Crystal & Space group & Case & Functional & Remark & Result & experiment \\
\hline
BaCrSb2 & I4/mmm & - & LDA & doubtful: it includes the strain energy of another functional's geometry & formation enthalpy -0.37 eV/atom & - \\
Mn5Fe5B4Si2 & Cm & -3% biaxial strain in the (001) plane, other dimensions held & PBEsol & - & magnetic moment per atom 0.82 Bohr magnetons per atom & - \\
PdIn & Pm-3m & - & r²SCAN & - & cell volume per atom 17.5 Å3/atom & - \\
LaIn2Sn & P4/mmm & +1.5% biaxial strain in the (110) plane & PBE & - & ε$_{zz}$ (z normal to the (110) plane) -1.005 % & - \\
Ni$_4$PtGe & No. 187 & - & MACE-MPA-0 (machine-learned potential) & - & cell volume per atom 12.4 Å3/atom & - \\
titanium tribromide (TiBr$_3$) & - & freestanding sheet & HSE06 & - & calculated bandgap energy 2.49 eV & - \\
Hf3S5Se & - & sheet, +1.5% biaxial strain in its plane & LDA & - & calculated bandgap energy 1.08 eV & - \\
Lu$_2$CH$_2$ & No. 119 & - & PET-OMat-S (machine-learned potential) & - & cell volume per atom 20.0 Å3/atom & - \\
Cd$_2$HgS$_3$ & No. 44 & -0.75% (001) biaxial strain & PBEsol & - & cell volume per atom 24.8 Å3/atom & - \\
Ba$_2$AgAuAs$_2$ & No. 187 & - & LDA & - & cell volume per atom 25.8 Å3/atom & - \\
w-BN & P63mc & - & AM05 & - & cell volume per atom 5.9 Å3/atom & BN (F-43m): volume = 5.91 Å³/atom (diffraction) \\
HfSiO4 & Pmmm & at 5 GPa & r²SCAN & - & unit-cell parameter a 2.943 Å; b-axis lattice constant 6.356 Å; lattice parameter c 6.491 Å; density ρ 7.401 g/cm^3; mean nearest-neighbour distance 1.874 Å & HfSiO4 (hafnon (zircon type), I41/amd) at ambient pressure: density = 6.97 g/cm³ \\
K$_3$PBr$_6$ & No. 225 & under 1 GPa pressure & PBE & - & cell volume per atom 34.7 Å3/atom & - \\
Sn$_9$Ge$_3$O$_{16}$ & No. 21 & using the Sn$_9$Pb$_3$O$_{16}$ cell parameters & PBEsol & - & calculated E$_g$^dir 1.238 eV & - \\
HfZr$_2$SnO$_8$ & No. 82 & - & MACE-MPA-0+D3(BJ) (machine-learned potential) & - & elastic stiffness c11 436.9 GPa; elastic stiffness c12 130.5 GPa; elastic stiffness c13 94.62 GPa; elastic stiffness c33 297.7 GPa; elastic stiffness c44 24.22 GPa & - \\
VSnPtSe$_6$ & No. 156 & -1% (0001) biaxial strain & r²SCAN & - & DOS within ~0.2 eV of E$_F$ 0.315 states/eV per atom; spin polarization near the Fermi level 72.47 %; largest local magnetic moment (spin contribution) 1.647 μ_B & - \\